We ran HSE06 on Ge3La2S6 [R3m] and found that its theoretical energy band gap is 0.00 eV. When K2NaAuO [P4/mmm] is calculated with PBEsol, the electron effective mass m* is 0.33 m_0. When Cd2Mg2STe3 [Pmm2] is calculated with PBEsol, the formation energy is -0.68 eV/atom. We ran rSCAN on Mg3CdO4 [R-3m] and found that its electron effective mass m* is 0.40 m_0. We ran HSE12s on rubidium tellurate (Rb2TeO4) [I-42m] and found that its theoretical Eg^dir is 5.222 eV. We ran r2SCAN on Lu2Mn3NiSi4 [C222] (remark: doubtful) and found that its atomic volume is 15.1 Å³ per atom. When PdNiSn4 [P4/mmm] is calculated with LDA, the theoretical energy band gap is 0.00 eV. When V2TiMoSi4 [Pmm2] is calculated with MACE-MPA-0 (machine-learned potential), the atomic volume is 13.8 Å³ per atom. When Sr2CdSb2 [Cmc2_1] (with the lattice vectors of Sr2MgSb2) is calculated with r2SCAN, the mean nearest-neighbour distance is 3.074 Å and the mean distance d_avg of the 4 nearest atoms from the Cd site is 2.947 Å. We ran r2SCAN on FeSi-type PdGa (with the lattice vectors of PdAl) and found that its room-temperature resistivity is 13.4 uOhm cm. We ran PBEsol on CaNi2P4 [I4/mmm] and found that its atomic volume is 16.1 Å³ per atom. We ran PBEsol on SrCaMg4Ga2Sn2 [Amm2] and found that its lowest q = 0 optical phonon frequency ν_opt (minus sign if imaginary) is 67.02 cm-1. When HfTiMo6 [Cmmm] is calculated with HSE06, the formation energy is 0.00 eV/atom. When V4GaC2P [P-6m2] is calculated with PBEsol+DMFT, the largest long-lived d-shell local moment in the paramagnetic state is 0.138 μ_B, the max. d-shell μ_inst is 1.783 μ_B and the mass enhancement m*/m is 1.193. When In2GaAlP4 [P3m1] (at 4 GPa) is calculated with PET-MAD-S 1.6 (machine-learned potential) (remark: without LO-TO splitting), the highest Γ-point phonon frequency is 464 cm-1. When Pb5S4Se [C2/m] is calculated with HSE06, the atomic volume is 27.1 Å³ per atom. When Pt3SiGe4 [R3m] is calculated with optB88-vdW, the density of electronic states g(E) within roughly 0.2 eV on either side of the Fermi level is 0.397 states/eV per atom. We ran PET-OMAD-S (machine-learned potential) on BeRuTi2 [P4/mmm] and found that its VRH shear modulus G is 63.28 GPa, its E_Hill is 167.9 GPa, its Γ-point frequency of the computational cell's topmost phonon branch is 469.4 cm-1, its BeTi–RuTi mixing energy (Pm-3m endmembers as reference) is 75.17 meV/atom, its Poisson's ratio νH in the Hill approximation is 0.327 and its longitudinal sound velocity vl (polycrystalline) is 6.234 km/s. When Ir2AuZn4 [Cmmm] is calculated with r2SCAN+SOC, the atomic volume is 15.3 Å³ per atom. When HfZrSb [C2/c] is calculated with MACE-MPA-0 (machine-learned potential), the VRH shear modulus G is 38.22 GPa, the E_Hill is 103.5 GPa, the Γ-point frequency of the computational cell's topmost phonon branch is 216.1 cm-1, the Zr2Sb–Hf2Sb mixing energy (I4/mmm endmembers as reference) is 2.124 meV/atom, the Poisson's ratio νH in the Hill approximation is 0.354 and the longitudinal sound velocity vl (polycrystalline) is 4.172 km/s. In the lab, NiO (NaCl type, Fm-3m) shows a band gap of 4.0 eV (approximate experimental value). When nickel oxide (NiO) [P4_2/mmc] is calculated with HSE06, the theoretical energy band gap is 2.31 eV. When SnGeTiO6 [P312] is calculated with SOGGA11, the C33 is 258.4 GPa, the C44 is 94.93 GPa, the Poisson's ratio νH in the Hill approximation is 0.273, the longitudinal sound velocity vl (polycrystalline) is 7.339 km/s, the transverse acoustic velocity vT in polycrystalline form is 4.103 km/s and the elastic-constant Debye temperature TD is 616.6 K. We ran r2SCAN on Mg2Hg5S7 [R3m] (strained +4.5% in shear between [0001] and [1-100]) and found that its lowest q = 0 optical phonon frequency ν_opt (minus sign if imaginary) is 14.93 cm-1. In the lab, unstrained SiS2 (Ibam) shows a volume of 24.96 Å³/atom (diffraction). We ran SevenNet-l3i5+D3(BJ) (machine-learned potential) on orthorhombic silicon disulfide (-2.25% uniaxial deformation along [010]) and found that its atomic volume is 23.1 Å³ per atom. When Pt3Rh [P-6m2] (with the lattice vectors of Pt3Au) is calculated with r2SCAN, the theoretical energy band gap is 0.00 eV. When Ti2Pt2GeSi [R3m] is calculated with r2SCAN, the lowest q = 0 optical phonon frequency ν_opt (minus sign if imaginary) is 91.72 cm-1, the average ε∞ is 16.87 and the orientationally averaged refractive index in the long-wavelength limit is 4.107. We ran r2SCAN on YZr4O9 [P1] (at 10 GPa) and found that its density of electronic states g(E) within roughly 0.4 eV on either side of the Fermi level is 0.272 states/eV per atom. We ran PET-OMat-S+D3(BJ) (machine-learned potential) on SnSi7C8 [R3m] and found that its VRH shear modulus G is 165.5 GPa, its E_Hill is 389.7 GPa, its C11 is 435.2 GPa, its C12 is 99.40 GPa, its C13 is 57.19 GPa and its C33 is 514.6 GPa. We ran HSE06 on HgPbSe2 [Pmc2_1] and found that its theoretical energy band gap is 1.49 eV. We ran PBEsol+DMFT on RuAl2 [I4/mmm] and found that its largest long-lived d-shell local moment in the paramagnetic state is 0.027 μ_B, its max. d-shell μ_inst is 1.383 μ_B and its mass enhancement m*/m is 1.093. We ran MACE-MPA-0 (machine-learned potential) on CuPtNiAl3 [P4mm] and found that its formation energy is -0.60 eV/atom. When InLiSn [F-43m] is calculated with r2SCAN, the room-temperature resistivity is 21.4 uOhm cm.